compound, symmetry, system, functional, average volume per atom [Å³ per atom], expt.
CaCu₅, P6/mmm, -, PBEsol, 14.5, -
TiNiGe2Si2, C2, -, PET-OMat-S (machine-learned potential), 14.6, -
Ta, Im-3m, -, PBEsol, 17.7, volume 18.06 Å³/atom (diffraction)
AsNbPTa, Imm2, "(010) biaxial strain, ε = -3.6%", PET-OMAD-S (machine-learned potential), 15.7, -
In₂SeTe, Cm, -, PBE+D3(BJ), 32.4, -
Al₂CuTi₃, P2/m, -, EAM (force field), 16.4, -
HfO₈Si₂Zr, Pm, -, SevenNet-l3i5 (machine-learned potential), 17.5, -
KO₆ScZr₂, Amm2, -, SevenNet-l3i5+D3(BJ) (machine-learned potential), 14.3, -
Al₂InNi, P2/m, -, PBE, 16.9, -
SiC, Pmma, -, LAK, 10.6, "SiC (24-layer polytype, R3m): volume 10.37 Å³/atom (diffraction)"
2H-Ge, -, "(0001) biaxial strain, ε = -3%", PET-OMat-S (machine-learned potential), 22.7, unstrained Ge (Fd-3m): volume 22.63 Å³/atom (diffraction)
HfO₈Ti₃, C2/m, uniaxial strain ε = +1.5% along [010], GFN1-xTB (tight binding), 9.8, -